DFT results

We ran r2SCANh on Rb substituting for Ba (site 2 of 2) in BaTiO3 in C2221 (1 in 6) (remark: doubtful) and found that its calculated max. energy gap near E_F is 1.662 eV. In experiments on undoped BaTiO3 (P4mm), the band gap is 3.1 eV (bulk).
When Y3InO6 in R-3, No. 148 is calculated with AK13, the calculated max. energy gap near E_F is 5.326 eV and the calculated HOMO-LUMO gap is 5.326 eV. Experimentally, Y1.5In0.5O3 (alloy, Ia-3) has a band gap of 4.7 eV (film, UV-vis transmission).